DFT results

1. bct Sn [I4/mmm]: GGA-PBEsol volume 27.1 Å³ per atom [lab value: volume = 29.51 Å³/atom (diffraction)]
2. NbMoCSi [R3m], -3.6% equibiaxial strain in (112̄0): LDA density of states within about 0.2 eV of the Fermi level 0.743 states/eV per atom, mean Fermi velocity 3.712 10⁵ m/s
3. CaCO3 [Ama2]: GGA-PBEsol energy of formation -2.32 eV per atom [lab value: CaCO3 (R-3c): formation enthalpy = -1206.9 kJ/mol, or -2.5017 eV/atom (298 K)]
4. GdFe₄As₂ [P4₂/mnm]: PBE+U energy of formation -0.41 eV per atom
5. ZrTi₃O₈ [Cm]: rigid-ion Morse (force field) volume 12.2 Å³ per atom
6. TlSe-type KInS2 [I4/mcm]: LDA (VWN) computed band gap 1.99 eV
7. HfNbS₄, 2D form, under an in-plane biaxial strain of -1%: GGA-PBE work function 5.43 eV
8. Ge₂TeSe [Pmc2₁], -3.6% uniaxial strain parallel to [100]: rev-vdW-DF2 (remark: doubtful) energy relative to the unstrained cell 4.753 meV/atom
9. PdNiSi₂ [P2₁/m], +1.5% equibiaxial strain in (001): GGA-PBE computed band gap 0.00 eV
10. AlB₂N₃ [Cmcm]: HSE06@PBE computed band gap 4.74 eV
11. Ag2InSn [P-6m2], +1.5% uniaxial strain along [0001]: GGA-PBE mean transverse strain -0.533 %
12. Sn₃Ge₄SeTe₆ [Cm], -3% equibiaxial strain in (001): r²SCAN energy relative to the unstrained cell 7.663 meV/atom, mean in-plane stress, positive in tension -1.022 GPa